Calculated properties

Formula; Space group; System; Method; Remark; Result; measured
cerussite (PbCO3); -; -; PET-OMat (a learned potential that was trained on PBE), at its own relaxed structure and not DFT's; -; E_f -1.39 eV/atom; formation enthalpy = -1.449 eV/atom (orthorhombic, 298 K)
alpha-Ce3Al; -; -; PBE+D3; -; local spin moment on Ce 0.00 μB; -
sursassite (Mn2Al3Si3O11(OH)3); -; -; HSEsol; -; E_f -2.61 eV/atom; -
AgAsSe2; R-3m, rhombohedral; -; vdW-DF3-opt2; -; E_f -0.09 eV/atom; AgAsSe2 (phase not stated): formation enthalpy = -54.4 kJ/mol, or -0.141 eV/atom (298 K, EMF)
fayalite (Fe2SiO4); -; -; RPBE; -; local spin moment on Fe 3.37 μB; ordered moment = 3.9 μB (olivine, for Fe, Fe II site, neutron diffraction)
Co3Al2Si3O12; Ia-3d, cubic; -; BLYP; -; theoretical band-gap energy 1.08 eV; -
CsCl-type TiOs; -; -; r2SCANh; -; atomic volume 14.6 Å³/atom; volume = 14.47 Å³/atom (diffraction)
ZnSeO3; Pbca, orthorhombic; -; HSE06; -; theoretical direct band gap 5.76 eV; -
Sm-211 (BaSm2CuO5); -; at the r2SCAN+U geometry; HSE06; on the structure from r²SCAN+U, of the electrons alone, at long wavelengths; "index of refraction (n) 2.08; birefringence magnitude 0.0650"; -
rock-salt TaC; Fm-3m, cubic; -; BEEF-vdW; -; bulk modulus B 325 GPa; bulk modulus = 330 GPa
zinc-blende CuCl; F-43m; -; r2SCAN; without LO-TO splitting; highest optical phonon frequency at Γ 156 cm⁻¹; highest zone-centre phonon = 166 cm⁻¹ (4.2 K, inelastic neutron scattering)
ScAg2; I4/mmm; -; MS2; -; E_f -0.32 eV/atom; -
o-TbMnO3; -; -; PBE0; the highest of several in any direction; zone-centre longitudinal optic mode frequency 733 cm⁻¹; -
B1 CaSe; -; -; r2SCAN; -; "G (polycrystalline average) 36.2 GPa; polycrystalline Young's modulus E 88.1 GPa; polycrystalline Poisson's ratio ν 0.218; elastic tensor component C11 116 GPa; elastic tensor component C12 19.9 GPa; elastic tensor component C13 19.9 GPa"; -
Cs2HgSe2; Pbam, orthorhombic; -; MS2; -; atomic volume 41.7 Å³/atom; volume = 39.83 Å³/atom (100 K, diffraction)
epsilon-FeSi; P213; -; r2SCANh; -; theoretical band-gap energy 0.22 eV; band gap = 0.06 eV (electrical transport)